{"compound": "cubic BAs", "space_group": "F-43m", "system": "+1% biaxial strain in the (110) plane", "method": "HSE06", "calculated bandgap energy [eV]": 1.78, "experimental value": "unstrained BAs (zincblende, F-43m): band gap 1.82 eV"}
{"compound": "FrYSe₂", "space_group": "R-3m", "system": "+1.6% axial strain along [11-20] at fixed cross-section", "method": "HSE06", "calculated bandgap energy [eV]": 2.68}
{"compound": "HfSnSe₂Te₂", "space_group": "C2/m", "system": "-1% equibiaxial strain in (100)", "method": "HSE06+D3(BJ)", "calculated bandgap energy [eV]": 0.00}
{"compound": "ordered Ga₀.₆Al₀.₄As₀.₈Sb₀.₂", "space_group": "Imm2", "method": "r²SCAN", "calculated bandgap energy [eV]": 0.98}
{"compound": "CsCl-type YAg", "method": "HSE06", "calculated bandgap energy [eV]": 0.00, "experimental value": "band gap 0 eV (B2 (CsCl type), a metal, no gap)"}
{"compound": "NaLaSe₂", "space_group": "R-3m", "method": "HSE06@PBE", "calculated bandgap energy [eV]": 2.92}
{"compound": "MgGeN2", "space_group": "P63/mmc", "system": "on the lattice of FeGeN2", "method": "PBEsol+SOC", "calculated bandgap energy [eV]": 0.00, "experimental value": "MgGeN2 (Pna21): band gap 4.28 eV (film, optical transmittance)"}
{"compound": "B3 BeS", "system": "ε_[001] = -2%, uniaxial", "method": "HSE06", "calculated bandgap energy [eV]": 3.92, "experimental value": "unstrained BeS (F-43m): band gap 5.5 eV"}
{"compound": "WC-type MoP", "system": "-1.5% equibiaxial strain in (11-20)", "method": "HSE03", "calculated bandgap energy [eV]": 0.00, "experimental value": "unstrained MoP (P-6m2): band gap 0 eV (a metal, no gap)"}
{"compound": "WMo₂Se₂Te₄", "space_group": "P-6m2", "system": "-1.5% equibiaxial strain in (0001)", "method": "LDA", "calculated bandgap energy [eV]": 0.59}
{"compound": "ZrRh₂Ni", "space_group": "P4/mmm", "method": "r²SCAN", "calculated bandgap energy [eV]": 0.00}
{"compound": "ScTiRe4", "space_group": "F-43m", "method": "PBEsol", "calculated bandgap energy [eV]": 0.00}